First-principles data

DFT (r2SCAN) gives Ta$_2$MnCoIr$_2$Zn$_2$ (P$\bar{4}$m2, #115) a log moment slope with log volume of 0.98 and a hydrostatic bulk modulus of 205 GPa.
DFT (r2SCAN) gives Y3Cu (Pnma) a log moment slope with log volume of 1.88 and a hydrostatic bulk modulus of 48.0 GPa.
r²SCAN+U predicts that FePtO$_4$ (Cmmm, #65) has a log moment slope with log volume of 0.73 and a hydrostatic bulk modulus of 192 GPa.
DFT (r2SCAN) predicts that TiVMoGa (F-43m) has a log moment slope with log volume of 4.50 and a hydrostatic bulk modulus of 161 GPa.
DFT (r2SCAN) predicts that CoZnGa (Pmmm, #47) has a log moment slope with log volume of 3.31 and a hydrostatic bulk modulus of 110 GPa.
DFT (r2SCAN) gives Mn$_4$AlSiC$_2$ (P$\bar{6}$m2, #187) a log moment slope with log volume of 0.82 and a hydrostatic bulk modulus of 181 GPa.
DFT (r2SCAN) gives Ta$_5$W$_4$Cr (P4/mmm, #123) a log moment slope with log volume of 7.64 and a hydrostatic bulk modulus of 243 GPa.
r²SCAN+U predicts that MnScF$_5$ (C2/c, #15) has a log moment slope with log volume of 0.02 and a hydrostatic bulk modulus of 69.5 GPa.
DFT (r2SCAN) predicts that Ag$_2$OF$_2$ (C2/m, #12) has a log moment slope with log volume of 0.18 and a hydrostatic bulk modulus of 21.4 GPa.
DFT (r2SCAN) predicts that MgCoIn2 (Cmcm) has a log moment slope with log volume of 1.44 and a hydrostatic bulk modulus of 65.1 GPa.
DFT (r2SCAN) gives FePd6 (C2/m) a log moment slope with log volume of 0.12 and a hydrostatic bulk modulus of 184 GPa.
r²SCAN+U predicts that Bi2FeSnO6 (P21/c) has a log moment slope with log volume of 0.01 and a hydrostatic bulk modulus of 146 GPa.
DFT (r2SCAN) gives Ag$_4$CuF$_7$ (C2/m, #12) a log moment slope with log volume of 0.02 and a hydrostatic bulk modulus of 50.4 GPa.
DFT (r2SCAN) gives Cr2CoPd9 (P4/mmm) a log moment slope with log volume of 0.49 and a hydrostatic bulk modulus of 170 GPa.
DFT (r2SCAN) gives TaNbMnB4 (Imm2) a log moment slope with log volume of 1.69 and a hydrostatic bulk modulus of 263 GPa.
DFT (r2SCAN) predicts that HfMnZn$_4$ (F$\bar{4}$3m, #216) has a log moment slope with log volume of 1.00 and a hydrostatic bulk modulus of 105 GPa.
DFT (r2SCAN) gives LaMn2Al10 (Cmcm) a log moment slope with log volume of 1.79 and a hydrostatic bulk modulus of 85.5 GPa.
DFT (r2SCAN) gives chromium diantimonide (C2/c, #15) a log moment slope with log volume of 0.46 and a hydrostatic bulk modulus of 42.3 GPa. Measurements on CrSb2 (I4/mcm) find a bulk modulus of 77 GPa (synchrotron powder XRD in a diamond anvil cell).
DFT (r2SCAN) gives MnIr$_5$Al$_4$ (P4/mmm, #123) a log moment slope with log volume of 0.34 and a hydrostatic bulk modulus of 241 GPa.
DFT (r2SCAN) gives EuMgF4 (Cmcm) a log moment slope with log volume of 0.00 and a hydrostatic bulk modulus of 50.9 GPa.
DFT (r2SCAN) predicts that CaLaY$_2$ (P4mm, #99) has a log moment slope with log volume of 0.09 and a hydrostatic bulk modulus of 28.6 GPa.
DFT (r2SCAN) gives Nb2V3Fe (P63/mmc) a log moment slope with log volume of 5.43 and a hydrostatic bulk modulus of 188 GPa.
r²SCAN+rVV10 gives CrTi$_2$S$_6$ (C2/m, #12) a log moment slope with log volume of 0.14 and a hydrostatic bulk modulus of 32.6 GPa.
r²SCAN+U gives barium iron tantalate (Fm$\bar{3}$m, #225) a log moment slope with log volume of 0.04 and a hydrostatic bulk modulus of 168 GPa.
DFT (r2SCAN) predicts that TiFeRhGa (F$\bar{4}$3m, #216) has a log moment slope with log volume of 9.04 and a hydrostatic bulk modulus of 182 GPa.
DFT (r2SCAN) gives Ni$_4$Pt$_4$Ga (I4/mmm, #139) a log moment slope with log volume of 1.11 and a hydrostatic bulk modulus of 228 GPa.
DFT (r2SCAN) gives La$_{15}$FeGe$_9$ (P6$_3$mc, #186) a log moment slope with log volume of -2.08 and a hydrostatic bulk modulus of 49.2 GPa.
DFT (r2SCAN) gives chromium monoboride (Pnma, #62) a log moment slope with log volume of 7.27 and a hydrostatic bulk modulus of 204 GPa. In experiments on CrB (Cmcm), the bulk modulus is 269 GPa (powder, X-ray diffraction under hydrostatic compression).
DFT (r2SCAN) predicts that La$_2$Mg$_4$CoPt (Amm2, #38) has a log moment slope with log volume of 1.06 and a hydrostatic bulk modulus of 53.5 GPa.
DFT (r2SCAN) gives Y$_2$ZnIn$_2$ (C2/m, #12) a log moment slope with log volume of 0.06 and a hydrostatic bulk modulus of 67.3 GPa.
DFT (r2SCAN) predicts that CaFe$_2$SiC (Cmcm, #63) has a log moment slope with log volume of 2.40 and a hydrostatic bulk modulus of 116 GPa.
DFT (r2SCAN) gives La$_2$YGa (Cmcm, #63) a log moment slope with log volume of 1.29 and a hydrostatic bulk modulus of 32.5 GPa.